r²SCAN+SOC predicts that LaPd5P (P4/mmm, tetragonal) has an energy of formation of -0.68 eV per atom.

GFN1-xTB (tight binding) predicts that InGaAl2P4 (Cm, monoclinic) has a volume of 22.7 Å³ per atom.

PBEsol on HSE06 bands + spin-orbit coupling predicts that BaSnS2 (Pm, monoclinic) has an electron mobility at 300 K (mean over directions) of 90.67 cm²/(V s) and a hole mobility at 300 K (mean over directions) of 72.05 cm²/(V s).

DFT (r2SCAN) predicts that SrCd2O3 (P-3m1, trigonal) has a lattice constant a of 3.473 Å, a lattice constant c of 8.242 Å, a density of 6.952 g/cm³ and a mean distance to the nearest neighbour of 2.414 Å.

DFT (r2SCAN) gives ZnGa4P4S (R3m, rhombohedral) a lowest optical phonon at the zone centre (negative if imaginary) of 57.56 cm⁻¹, a mean lattice thermal conductivity at 300 K of 34.56 W/(m K), a lattice thermal conductivity across the c axis at 300 K of 36.91 W/(m K) and a mean lattice thermal conductivity at 300 K with a single isotope of each element of 36.50 W/(m K).

hybrid DFT (HSE06) gives ordered In0.8Al0.2N (R3m, rhombohedral) (-3% [1-100] uniaxial strain) a calculated smallest direct gap of 0.893 eV, an energy relative to the unstrained cell of 7.040 meV/atom and a uniaxial stress, positive in tension of -5.038 GPa.

hybrid DFT (HSE06) predicts that TiNb4CN4 (P3m1, trigonal) has a density of states within about 0.2 eV of the Fermi level of 0.378 states/eV per atom.

MS1 gives Cu2Ga2Se3S (C2, monoclinic) a calculated band gap of 0.54 eV. When CuGaS0.5Se1.5 (alloy, I-42d) is measured, the band gap is 1.87 eV (experimental value quoted from Samanta).

DFT-PBEsol gives CAS2 (P-3, trigonal) a long-wavelength refractive index (mean over directions) of 1.637 and a birefringence (extraordinary less ordinary index) of 0.008. Measurements on CaAl2Si2O8 (anorthite, P-1) find a refractive index of 1.585 (average) and a size of the birefringence of 0.013 (single crystal, at 589 nm).

GW (G₀W₀@HSE06) gives In3AlP2Sb2 (Cmm2, orthorhombic) (at the lattice parameters of In3AlP2As2) a calculated smallest direct gap of 1.146 eV.

rev-vdW-DF2 gives TiSnPtS6 (P3m1) a calculated band gap of 0.26 eV.

PET-MAD-S 1.6 (machine-learned potential) gives Cs2PoBrCl5 (I4mm, tetragonal) (+3% equibiaxial strain in (100), other strain components zero) an energy relative to the unstrained cell of 4.929 meV/atom and a mean in-plane stress, positive in tension of 0.709 GPa.

DFT (r2SCAN) predicts that ordered In0.75Ga0.25Sb (I-42m, tetragonal) (remark: without LO-TO splitting) has a top optical phonon of 205 cm⁻¹.

hybrid DFT (HSE06) gives Ga4PAs2Sb (I-4, tetragonal) (-3% [110] uniaxial strain) a calculated smallest direct gap of 1.040 eV, an energy relative to the unstrained cell of 8.232 meV/atom and a uniaxial stress, positive in tension of -3.772 GPa.

hybrid DFT (HSE06) predicts that LaCo2PbSi (I4mm, tetragonal) (remark: without LO-TO splitting) has a top optical phonon of 394 cm⁻¹.

DFT-PBEsol gives B2CSe (I-42d) an elastic Debye temperature of 949.3 K.

mBEEF predicts that η-Ti3N2 (R-3m) (at 20 GPa) has a volume of 10.3 Å³ per atom.

PET-OMAD-S (machine-learned potential) gives ScRhCuZn (F-43m, cubic) a lowest optical phonon at the zone centre (negative if imaginary) of 125.6 cm⁻¹.

LDA+SOC gives Ta2Hf2MoP5 (P-6m2, hexagonal) a density of states within about 0.2 eV of the Fermi level of 0.603 states/eV per atom.

SevenNet-l3i5 (machine-learned potential) gives Mg3In2O6 (R3m, rhombohedral) a volume of 13.2 Å³ per atom.

LDA (VWN) gives BaMgZnAl (F-43m, cubic) (under 1.5 GPa pressure) a density of states within about 0.2 eV of the Fermi level of 0.503 states/eV per atom and a mean Fermi velocity of 6.679 10⁵ m/s.

PET-OMAD-S (machine-learned potential) gives Mg3BN3 (P4/mmm) (remark: without LO-TO splitting) a top optical phonon of 1739 cm⁻¹.

hybrid DFT (HSE06) gives Rb2Sc2F4BrCl3 (I4mm, tetragonal) (remark: doubtful) a hole mass (harmonic mean over directions) of 2.098 m_e.

DFT (LDA) gives Hf3NbRu2 (I-4m2, tetragonal) (remark: doubtful: it includes the strain energy of another functional's geometry) an energy of formation of -0.39 eV per atom.

DFT-PBEsol predicts that WP2 (C2/m) has an electron-phonon coupling constant λ of 0.330 and an electrons' mean free path at 300 K of 6.264 nm.

DFT (LDA) predicts that MgHgZnSe3 (P3m1, trigonal) has an energy of formation of -0.65 eV per atom.

DFT (r2SCAN) predicts that BaGaAlTe4 (P4/nbm, tetragonal) has a lattice constant a of 8.615 Å, a lattice constant c of 6.763 Å, a density of 4.926 g/cm³ and a mean distance to the nearest neighbour of 2.779 Å.

DFT (r2SCAN) predicts that Zr2Si3 (Fdd2, orthorhombic) has an energy of formation of -0.63 eV per atom.

DFT-PBEsol predicts that Sc2Ti2O7 (C2/m, monoclinic) has a shear modulus (Hill average) of 48.89 GPa, a Young's modulus (Hill average) of 131.6 GPa, a highest zone-centre vibration of the computed cell of 873.5 cm⁻¹, a Poisson's ratio (Hill average) of 0.346, a longitudinal speed of sound in a polycrystal of 7.737 km/s and a transverse speed of sound in a polycrystal of 3.755 km/s.

PET-MAD-S 1.6 (machine-learned potential) gives cadmium(II) sulfide (P4_2/mnm, tetragonal) (-3.6% [110] uniaxial strain, lateral dimensions fixed) an energy relative to the unstrained cell of 7.406 meV/atom and a uniaxial stress, positive in tension of -2.519 GPa.

r²SCAN+D3(BJ)-ATM predicts that CaMgZn2Al (I-4m2, tetragonal) (biaxial ε∥ = -0.75%, (001) plane) has a volume of 20.1 Å³ per atom.

DFT-PBEsol predicts that Na2PbHgCl6 (R3, rhombohedral) (+0.75% [1-100] uniaxial strain) has a calculated band gap of 2.21 eV.